Mn$_2$AuZn (space group P4/mmm) was studied in MACE-MPA-0 (machine-learned potential), where its cell volume per atom equals 15.4 Å3/atom. TiWAl$_2$Co$_2$ (space group Pm) was studied in PET-OMat-S (machine-learned potential), where its cell volume per atom equals 13.4 Å3/atom. InGaN2 (space group Pmc21) (+0.75% uniaxial strain along [010]) was studied in PBEsol, where its cell volume per atom equals 13.3 Å3/atom. YCr$_4$Ge$_2$ (space group P4$_2$/mnm) was studied in PBE, where its cell volume per atom equals 15.4 Å3/atom. HgZnSe2 (space group P3m1) was studied in PBE, where its ΔH$_f$ equals -0.42 eV per atom. Al$_2$AsSb (space group R3m) (biaxial ε$_∥$ = +1%, (11$\bar{2}$0) plane) was studied in PBE (remark: without LO-TO splitting), where its highest Γ-point phonon frequency equals 339 cm⁻¹. CuSn3O4 (space group P4mm) (+2% biaxial strain in the (001) plane) was studied in rev-vdW-DF2, where its a-axis lattice constant equals 3.921 Å, its c-axis lattice parameter equals 8.850 Å, its density equals 5.902 g/cm³, its mean nearest-neighbour distance equals 2.159 Å, its shortest bond length from O to its first coordination sphere equals 1.985 Å and its longest center-to-vertex distance in the O coordination polyhedron equals 2.280 Å. antifluorite Li$_2$Te (under an applied pressure of 6 GPa) was studied in r2SCAN, where its cell volume per atom equals 19.6 Å3/atom. In experiments on Li2Te (Fm-3m) at ambient pressure, the volume is 22.93 Å³/atom (diffraction). Within PBEsol, Mg3ZnO4 (space group Pm-3m) (-1.2% uniaxial strain along [111]) is found to have an ε$_s$ of 12.4. Within LDA, Al4PAsSb2 (space group Pm) is found to have a directionally averaged hole effective mass (harmonic mean) of 0.331 mₑ. SnGeO4 (space group Cmmm) was studied in GLLB-SC, where its calculated VBM–CBM gap equals 2.88 eV. Within PBEsol, tetragonal Ruddlesden-Popper Sr$_3$Hf$_2$O$_7$ (space group I4/mmm) ([110] axis strained uniaxially by +2%) is found to have an electron effective mass m* of 0.50 mₑ. Within PET-OMat-S+D3(BJ) (machine-learned potential), MgTi$_2$P$_2$O$_{10}$ (space group P2$_1$/c) (+1.5% [010]/[100] shear strain) is found to have an energy difference ΔE with respect to the unstrained lattice of 0.588 meV per atom and a σ$_{shear}$ of 1.070 GPa. TiSiO$_4$ (space group C2) was studied in PW91 (remark: doubtful: it includes the strain energy of another functional's geometry), where its ΔH$_f$ equals -2.88 eV per atom. Within PBEsol, Ti$_2$TaCo$_6$Al$_3$ (space group Pmm2) (biaxial ε$_∥$ = +1.5%, (001) plane) is found to have a longest center-to-vertex distance in the Ta coordination polyhedron of 2.775 Å and a strain component in the direction normal to (001) of -1.761 %. Within PW91, CuAu-ordered InGaP2 (space group P-4m2) (remark: without LO-TO splitting) is found to have a highest Γ-point phonon frequency of 326 cm⁻¹. As measured, InGaP2 (alloy, F-43m) has a highest zone-centre phonon of 372 cm⁻¹ (infrared transmission). Within PBE, YNbO$_4$ (space group P$\bar{4}$m2) (under an applied pressure of 12 GPa) is found to have a directionally averaged hole effective mass (harmonic mean) of 1.322 mₑ. NiPt$_3$GeSi$_3$ (space group Pm) (-3.6% biaxial strain in (010), no Poisson relaxation) was studied in PBE, where its mean nearest-neighbour distance equals 2.378 Å, its shortest bond length from Ni to its first coordination sphere equals 2.327 Å and its longest center-to-vertex distance in the Ni coordination polyhedron equals 2.864 Å. Within r2SCAN, Sr$_2$CaMoO$_6$ (space group Fm$\bar{3}$m) (under an applied pressure of 4.5 GPa) (remark: without LO-TO splitting) is found to have a highest Γ-point phonon frequency of 887 cm⁻¹. Within RPBE, an isolated sheet of CdTiCl$_6$ (in-plane strain: +2.4%, biaxial) is found to have a calculated VBM–CBM gap of 2.00 eV. Within LDA, LaAgOS (space group P3m1) is found to have a cell volume per atom of 20.8 Å3/atom. In experiments on LaAgOS (P4/nmm), the volume is 18.74 Å³/atom (diffraction). Sr$_3$GaNbO$_7$ (space group I4mm) was studied in PBEsol, where its calculated VBM–CBM gap equals 0.51 eV. InP$_3$O$_9$ (space group Cc) (biaxial ε$_∥$ = +1.6%, (001) plane) was studied in PBE, where its electron effective mass m* equals 0.62 mₑ. MoCrC$_2$Se$_2$ (space group P2/m) was studied in LDA, where its a-axis lattice constant equals 4.979 Å, its lattice parameter b equals 3.018 Å, its c-axis lattice parameter equals 5.777 Å, its density equals 6.556 g/cm³, its mean nearest-neighbour distance equals 2.072 Å and its lattice parameter β (conventional cell) equals 105.7 deg.